Calculated properties

Compound & Space group & System & Theory & Remark & Result & expt. \\
\hline
CdGa2Se2S2 & C2 & (120) surface & HSE06, as a correction to r²SCAN+rVV10 & - & ionisation energy by HSE06 6.87 eV; electron affinity by HSE06 4.01 eV & - \\
La$_{2}$CrO$_{6}$ & C2/c & - & HSE & without LO-TO splitting & highest zone-center phonon frequency 985 cm⁻¹ & highest zone-centre phonon = 921 cm⁻¹ (powder, Raman) \\
Na$_{3}$LaO$_{3}$ & Pm$\bar{3}$m & - & r²SCAN+rVV10 & - & formation energy -2.23 eV per atom & - \\
AgMgGaTe$_{3}$(106) surface & I$\bar{4}$2d & - & r²SCAN+rVV10 & - & surface energy 0.46 J/m² & - \\
Re$_{2}$Co$_{21}$B$_{6}$ & Fm$\bar{3}$m & - & r²SCAN & - & energy of the cheapest swap of two unlike atoms 0.77 eV & - \\
Mn3Al2Ge & C2/m & neutral Mn vacancy & r²SCAN & - & change of the net moment by a vacancy 3.5 μB & - \\
ZnCrP$_{2}$O$_{7}$ & P$\bar{1}$ & - & r²SCAN+U & - & shear modulus 52 GPa; Young's modulus 136 GPa & - \\
EuAuIn$_{2}$ & Cmcm & - & r²SCAN & - & volume 24.5 Å³ per atom & volume = 24.37 Å³/atom (diffraction) \\
Li$_{3}$ReN$_{3}$ & P2$_{1}$/c & - & r²SCAN & - & net magnetic moment 0.00 μB per atom & - \\
face-centered cubic Pr(100) surface & - & - & r²SCAN & - & surface energy 0.81 J/m² & - \\
CsZn4As3 & P4/mmm, No. 123 & - & r²SCAN & - & density 5.52 g/cm³; energy above competing phases -49 meV/atom; cohesive energy 2.30 eV/atom & - \\
ErVO4 & I41/a & interstitial H & derived from the study of a defect (r²SCAN, against HSE06's band edges), and from the study of self-trapping (r²SCAN, with the carrier's self-interaction removed) & - & cost of replacing a hole by a proton -1.44 eV & - \\
Sc2MgN & R-3m & (10-14) surface & r²SCAN & - & surface energy 1.16 J/m² & - \\
KAlTe$_{2}$(110) surface & I4/mcm & - & r²SCAN & - & semilocal electron affinity 1.30 eV; semilocal ionisation energy 3.49 eV & - \\
Sc$_{10}$C$_{3}$Sb$_{4}$(001) surface & I4/mmm & - & r²SCAN & - & surface energy 0.59 J/m² & - \\
ZrNbAl$_{6}$ & P4/mmm & - & r²SCAN & - & formation energy -0.48 eV per atom & - \\
Ti2Ta4Al7 & R-3m & - & r²SCAN & the magnetic order is undecided & net magnetic moment 0.08 μB per atom & - \\
rock-salt NiO(210) surface & - & slab: large & the study of adsorption in HSE06+D4 (starting from r²SCAN's structures) & - & adsorption energy of OH by HSE06+D4 0.33 eV & - \\
Sc3SbTe2 & Immm & (103) surface & RPA, on RPBE's structures & - & adsorption energy of OH in the RPA -1.47 eV & - \\
wurtz-kesterite Cu$_{2}$ZnSiS$_{4}$ & - & neutral V$_{\mathrm{Cu}}$, in the copper-rich limit & r²SCAN & - & formation energy 0.67 eV & - \\
Mg5Ag3 & I4/mcm & interstitial He & r²SCAN & in a cell of 16 atoms & volume that one added He atom takes up 16.0 Å³ & - \\
ordered Sn$_{0.125}$Ge$_{0.875}$Te & R3m & N$_{\mathrm{Te}}$ & a hydrogen-like model (on r²SCAN+rVV10's band mass) & a hydrogen-like estimate & defect's deepest level, from the nearer band edge 0.00 eV; N's acceptor level above the valence-band top 0.00 eV & - \\
Sr3Ac2Sn4 & P21/c & - & r²SCAN+rVV10 & - & formation energy -0.87 eV per atom & - \\
LaIr$_{2}$P & Cmcm & - & r²SCAN & - & formation energy -1.07 eV per atom & - \\
famatinite In$_{0.25}$Ga$_{0.75}$As(102) surface & - & - & r²SCAN & on (102), with the saddle 0.07 eV below the gas & barrier to splitting gaseous H2O in r2SCAN 0.00 eV & - \\
LiRhAl$_{2}$(210) surface & Fm$\bar{3}$m & - & r²SCAN+rVV10 & - & surface energy 1.80 J/m² & - \\
AgB$_{3}$O$_{5}$(011) surface & Pna2$_{1}$ & - & r²SCAN & may be polar & surface energy 0.96 J/m² & - \\
Sr$_{2}$GaSi(001) surface & Amm2 & - & RPA, on RPBE's structures & - & adsorption energy of CO in the RPA -0.15 eV & - \\
Sr2RhC2 & P-3m1 & - & r²SCAN & - & highest vibration at Γ, without the longitudinal shift 1575 cm⁻¹ & - \\
Na$_{4}$BaGe$_{2}$Si$_{10}$B$_{2}$O$_{30}$(1$\bar{1}$1) surface & P$\bar{1}$ & - & r²SCAN & may be polar & surface energy 1.25 J/m² & - \\
In5As3Se3 & Cm & - & r²SCANh & - & net magnetic moment 0.00 μB per atom & - \\
Mg$_{4}$Mn$_{5}$Te$_{3}$O$_{18}$ & P$\bar{1}$ & - & HSE & - & theoretical band gap 3.01 eV & - \\